Calculated properties

1. Hf2ZrSe4Te2 (space group #156), under an applied pressure of 1 GPa: rev-vdW-DF2 computed band gap 0.00 eV
2. Cu2MgGeTe4 (space group #121): GGA-PBEsol (remark: doubtful: the gap is so narrow that the bands may be crossed or inverted) computed band gap 0.09 eV
3. Pb2CdS3 (space group #63): TPSSh computed band gap 1.12 eV
4. zircon-type LuPO4 (space group I41/amd), -3% uniaxial strain along [001]: GGA-PBEsol computed band gap 6.15 eV [lab value: unstrained LuPO4 (I41/amd): optical gap = 8.6 eV (host exciton creation energy)]
5. InSbS3 (space group #36): HSE06+D3(BJ) computed band gap 1.03 eV
6. Rb2AuCuTe2 (space group C2/m): HSE computed band gap 2.27 eV
7. Pd2PtTeS5 (space group #8): HSE06+D3(BJ) computed band gap 0.00 eV
8. Mg3SSe2 (space group #71), (001) biaxial strain, ε∥ = +2%, ε⊥ = 0: DD-RSH-CAM computed band gap 3.07 eV
9. dizirconium silicide (space group #140), in the Zr2Ge lattice: LDA computed band gap 0.00 eV [lab value: unstrained Zr2Si (tetragonal, I4/mcm): band gap = 0 eV (metallic, no gap)]
10. LuCoC2 (space group #38): LDA computed band gap 0.00 eV [lab value: band gap = 0 eV (a metal, no gap)]
11. NaHgSbSe4 (space group #82): GW (G0W0@HSE06) computed band gap 2.65 eV
12. Cs2SI2Cl2Br2 (space group Fmmm): HISS+SOC computed band gap 2.22 eV
13. Ba2SrCu6Al3 (space group #12): HSE computed band gap 0.00 eV
14. Nb4Mo (space group #87): HSE computed band gap 0.00 eV
15. MgGeSe3 (space group #148): HISS computed band gap 0.88 eV
16. NaYAs2O7 (space group C2), +2% uniaxial strain along [100]: DSH computed band gap 8.05 eV
17. ferroelectric sodium nitrite: MGGAC computed band gap 3.03 eV [lab value: optical gap = 3.22 eV (77 K, optical absorption onset)]
18. NbTiMo4 (space group #65): r2SCAN+rVV10 computed band gap 0.00 eV
19. La2Pt2SbAs (space group #12): HSE computed band gap 0.00 eV
20. ZnSb2 (space group #33): GGA-PBEsol computed band gap 0.65 eV
21. platinum disulfide (space group #186), +1.6% isotropic strain within the (0001) plane: r2SCAN+rVV10 computed band gap 0.90 eV [lab value: unstrained PtS2 (P-3m1): band gap = 0.95 eV]
22. YTaN2 (space group R-3m): HSE12s+SOC computed band gap 0.00 eV
23. HfZrTi2N4 (space group #47): PBEsol+DMFT computed band gap 0.00 eV
24. ordered Ga0.2Al0.8N (space group #87), under an applied pressure of 4 GPa: DD-r2SCANH computed band gap 5.61 eV
25. MgCN2 (space group R-3m), +1% biaxial strain in the (11-20) plane, other dimensions held: HSE12s computed band gap 5.15 eV
26. Be2Zn2STe3 (space group Pmm2): HSE computed band gap 2.37 eV
27. LiFeF4 (space group #65), uniaxially strained by +0.8% along [100]: GGA-PBEsol computed band gap 0.84 eV
28. PbTe2 (space group I4/mcm): r²SCAN computed band gap 0.00 eV
29. Mg2PbGeN4 (space group #31): HSE computed band gap 1.82 eV
30. CoNi2Ga3 (space group #123), under an applied pressure of 4 GPa: HSE computed band gap 0.00 eV
31. MgLu2GeO6 (space group #148): ωB97X computed band gap 11.41 eV
32. La2Ir (space group #164): HSE computed band gap 0.00 eV